Simulation summary

| Crystal | Space group | System | expt. | Functional | Remark | Result |
|---|---|---|---|---|---|---|
| Sc2InGaO6 | P-6m2 | - | - | SevenNet-0 (machine-learned potential) | - | ΔH$_f$ -2.58 eV per atom |
| tetragonal Hf$_3$SnO$_8$ | P-4m2 | P = 6 GPa | - | GGA-PBE | doubtful | reciprocal of the direction-averaged inverse hole effective mass 1.605 m₀ |
| monoclinic SiC | Cm | - | SiC (R3m): volume 10.33 Å³/atom (diffraction) | GGA-PBEsol | - | volume per atom 10.6 Å^3/atom |
| trigonal Au$_4$Ag$_5$Sn$_3$ | P3m1 | - | - | LDA | - | theoretical bandgap energy 0.00 eV |
| cubic Be$_2$HfCo | Fm-3m | - | - | MACE-MPA-0 (machine-learned potential) | - | single-crystal elastic constant C11 106.0 GPa; single-crystal elastic constant C12 154.9 GPa; single-crystal elastic constant C44 70.26 GPa |
| orthorhombic ordered Sn$_{0.5}$Ge$_{0.5}$O$_2$ | Cmmm | under biaxial strain of -1.5% in the (010) plane | - | GGA-PBEsol | - | reciprocal of the direction-averaged inverse hole effective mass 1.385 m₀ |
| orthorhombic ordered Hf$_{0.5}$Zr$_{0.25}$Ti$_{0.25}$O$_2$ | Pmm2 | under biaxial strain of -2% in the (001) plane | - | MACE-MPA-0 (machine-learned potential) | - | volume per atom 20.1 Å^3/atom |
| monoclinic Nb$_3$Cr$_2$N$_5$ | C2/m | +3.6% biaxial strain in (100), no Poisson relaxation | - | MACE-MPA-0 (machine-learned potential) | - | strain energy 29.53 meV atom⁻¹; mean in-plane stress σ$_∥$ (positive = tensile) 12.04 GPa |